DFT results

compound  space group  case  functional  result  experimental value
Sc₂TaC₂  #164  -  r2SCAN+D4  mass per unit volume 6.84 g cm⁻³; total DOS at the Fermi energy 0.288 per eV per atom  -
Th₂Te₅  #63  -  r2SCAN+D4  V/N 31.9 Å³/atom  -
GeSe  Cmcm  -  rev-vdW-DF2  calculated smallest direct gap 0.66 eV  GeSe (Pnma): smallest direct gap 1.15 eV (single crystal, room-temperature absorption)
ScIn3S6  P-31c  -  r2SCAN meta-GGA  formation energy from the elements -1.03 eV atom⁻¹  -
2H-carborundum  -  -  G₀W₀@r2SCAN  calculated smallest direct gap from G0W0 with spin-orbit coupling 5.40 eV; calculated G₀W₀+SOC gap difference Eg(direct) − Eg(fundamental) 1.89 eV  -
Tc₃N  #187  -  r2SCAN meta-GGA  resistivity ρ at 300 K 16.6 μΩ-cm  -
TiWO₅  #14  -  r2SCAN with the gap of HSE06, with independent particles  extinction coefficient k of the film at 532 nm 0.00; index of refraction of the film at 532 nm 2.49  -
SrC₃Br  #11  temperature: 700, phases: crystal  r2SCAN meta-GGA  AIMD crystal volume at 700 K 16.54 Å³/atom  -
BaSrHgGe  #216  start: HSE06  GW (G₀W₀@HSE06)  calculated bandgap 0.24 eV  -
TiSn2O4  P42/mbc  carriers: holes  HSE06 hybrid DFT  hole mass mh along the lowest-mass direction with the HSE06 hybrid functional 1.26 m₀; largest eigenvalue of the HSE06 hole effective mass tensor 1.52 m₀; m*_DOS,h (HSE06) 3.03 m₀; assured hole DOS mass mdh calculated with the HSE06 hybrid functional 3.03 m₀; valence band complexity factor Nv*K* from HSE06 3.4; assured HSE06 complexity factor for holes 3.4  -
Au4Be3  Im-3m  spin-orbit: if heavy  Eliashberg theory (on r2SCAN's linear response, with PBEsol's spin-orbit correction)  Tc (iso. Eliashberg, r2SCAN, incl. any SOC correction) 4.5 K; anisotropic Eliashberg Tc (r2SCAN, with any spin-orbit correction) 4.6 K; r2SCAN electron-phonon coupling constant λ including any spin-orbit correction 0.89; ω_log (r2SCAN, with any SOC correction) 9.5 meV; Sommerfeld coefficient γ (r2SCAN, SOC-corrected where applicable) 9.38 mJ/(mol K²); London magnetic penetration depth of the defect-free crystal (r2SCAN plus any SOC correction) 36 nm  -
trifluorosulfonium tetrafluoroborate  #62  -  r2SCAN meta-GGA  mass per unit volume 2.44 g cm⁻³; energy relative to competing phases -30 meV per atom; cohesive energy Ec 4.06 eV atom⁻¹  -
ThCr2Si2-type BaPd₂As₂  -  -  DFT-LDA  mass per unit volume 8.30 g cm⁻³; energy relative to competing phases 32 meV per atom; total DOS at the Fermi energy 0.42 per eV per atom  -
Fe₂Ga₃N₅  #119  -  GGA-PBEsol  formation energy from the elements -0.33 eV atom⁻¹  -
GaSbSe  #62  -  r2SCAN+rVV10  mass per unit volume 5.64 g cm⁻³; energy relative to competing phases 18 meV per atom; cohesive energy Ec 3.28 eV atom⁻¹  -
(0001) K₃Nb₃O₆(BO₃)₂ surface  #157  -  r2SCAN meta-GGA  surface energy 0.62 J m-2  -